First-principles data

Q: What does GGA-PBEsol give for wurtzite GaAs (P63mc)?
A: The lattice constant a is 3.990 Å, the lattice constant c is 6.575 Å, the density is 5.300 g/cm³ and the mean distance to the nearest neighbour is 2.448 Å.
In experiments on it, a = 3.989, c = 6.564 Å (powder). In experiments on GaAs (F-43m), the density is 5.3161 g/cm³ (298 K, given as specific gravity).